First-principles data

WNbO4 (space group #65), lattice fixed to that of WTiO4 by PBE → N(E) within ~0.2 eV of EF 0.533 states/eV per atom
In2ScLaO6 (space group #187) by PBE (remark: without LO-TO splitting) → highest Γ-point phonon frequency 598 cm-1
Mg3SbH3 (space group #221) by WC → hole effective mass (harmonic mean over directions) 0.567 m₀
InP by GFN1-xTB (tight binding) → average volume per atom 26.7 Å³/atom; vs lab value: volume 25.03 Å³/atom (diffraction)
Mg2LiSc3In2 (space group #115) by MACE-MPA-0 (machine-learned potential) → arithmetic mean of the Voigt and Reuss shear moduli 31.76 GPa, Young's modulus (Voigt–Reuss–Hill average) 78.74 GPa, elastic stiffness c11 105.8 GPa, elastic stiffness c12 -0.09 GPa, elastic stiffness c13 42.76 GPa, elastic stiffness c33 72.35 GPa
ilmenite-type MgGeO3 (space group R-3), +1.5% uniaxial strain along [11-20] by PBE (remark: doubtful) → hole effective mass (harmonic mean over directions) 2.043 m₀
B2 TiRu (space group Pm-3m), +0.8% biaxial strain in the (110) plane by SevenNet-l3i5 (machine-learned potential) → average volume per atom 14.8 Å³/atom; vs lab value: unstrained TiRu (Pm-3m): volume 14.47 Å³/atom (diffraction)
Ti3Ta2Pt4Cu (space group #99) by MACE-MPA-0 (machine-learned potential) → average volume per atom 15.6 Å³/atom
Cd2Zn2S3Se (space group #156), (0001)-plane biaxial strain: -3% by PBEsol (remark: without LO-TO splitting) → highest Γ-point phonon frequency 344 cm-1
TiSiO4 (space group #14) by r2SCAN → theoretical density 4.288 g/cm^3, average nearest-neighbor distance ⟨dNN⟩ 1.796 angstrom, cell parameter a 5.209 angstrom, unit cell dimension b 4.388 angstrom, unit-cell parameter c 5.161 angstrom, lattice angle β of the conventional cell 113.2 deg
MoWO5 (space group #107) by LDA → N(E) within ~0.2 eV of EF 0.404 states/eV per atom
Fe3Zn (space group #221), lattice fixed to that of Fe3Ag by LDA → B0 95 GPa
In (space group #229) by r2SCAN → average volume per atom 26.6 Å³/atom; vs lab value: In (I4/mmm): volume 26.02 Å³/atom (diffraction)
LiSr3IrO6 (space group #167), (0001)-plane biaxial strain: -0.5% by PBE → net magnetic moment μ 0.18 Bohr magnetons per atom
NaCu2 (space group #227) by PBEsol (remark: without LO-TO splitting) → highest Γ-point phonon frequency 251 cm-1
TaNbO5 (space group #26), (010) biaxial strain, ε∥ = +3%, ε⊥ = 0 by PBE → elastic strain energy 4.207 meV per atom, mean in-plane stress (negative in compression) 1.353 GPa
Cd3Mn2Te5 (space group #166), +2.25% uniaxial deformation along [11-20] by PBE (remark: not the ground state) → net magnetic moment μ 0.93 Bohr magnetons per atom
ZrTi3Nb2N6 (space group #123) by PBEsol → average volume per atom 10.2 Å³/atom
Pb2Sc2Se5 (space group #156), P3m1 ordered phase, 29% dissimilar pairs by WC (remark: doubtful: it includes the strain energy of another functional's geometry) → heat of formation -1.05 eV per atom
Pb4Sn3Se7 (space group #166), (0001)-plane biaxial strain: -2% by LDA → elastic strain energy 5.338 meV per atom, mean in-plane stress (negative in compression) -1.514 GPa
Y2GaScAs4 (space group P3m1), at 3 GPa by PBE → cell parameter a 4.665 angstrom, unit-cell parameter c 11.46 angstrom, theoretical density 4.553 g/cm^3, average nearest-neighbor distance ⟨dNN⟩ 2.676 angstrom, mean distance between the As site and its first-shell neighbors 2.728 angstrom
Al3P2As (space group #44) by PW91 → hole effective mass (harmonic mean over directions) 0.301 m₀
Ir by GFN1-xTB (tight binding) → longitudinal acoustic velocity (polycrystalline average) 4.139 km/s, transverse elastic wave velocity in the polycrystal 2.288 km/s, Debye temperature from elastic constants 306.1 K; vs lab value: longitudinal speed of sound 5.38 km/s (298 K), transverse speed of sound 3050 m/s (fcc), Debye temperature 420 K (cubic)
Al2Ru (space group #164) by PBEsol (remark: without LO-TO splitting) → highest Γ-point phonon frequency 350 cm-1
SbBAs2 (space group #164) by LDA → heat of formation 0.27 eV per atom
AuSb3 (space group P4/mmm) by PBE → heat of formation 0.14 eV per atom
HgZnGaSb2 (space group #10) by PBE → N(E) within ~0.2 eV of EF 0.438 states/eV per atom
MgZn2O3 (space group #156), P3m1 ordered phase, 17% dissimilar pairs by rigid-ion Morse (force field) → energy measured from that of the P3m1 ordering with an unlike-pair fraction of 33% 0.159 meV per atom
SnCdTe2 (space group R-3m), on the lattice of PbCdTe2 by LDA → N(E) within ~0.2 eV of EF 0.285 states/eV per atom, ⟨vF⟩ 6.534 10⁵ m/s
GaSe, sheet, +3% uniaxial strain in its plane, at right angles to a shortest lattice vector, other dimensions held by MACE-MPA-0 (machine-learned potential) (remark: without LO-TO splitting) → highest Γ-point phonon frequency 275 cm-1
In2GaAsSb2 (space group #156), +1% uniaxial deformation along [1-100] by PBE → elastic strain energy 0.439 meV per atom, uniaxial normal stress (compression negative) 0.528 GPa
PbSi5C6 (space group #156) by PET-OMat-S (machine-learned potential) → lowest optical phonon frequency at Γ (imaginary shown as negative) 67.45 cm-1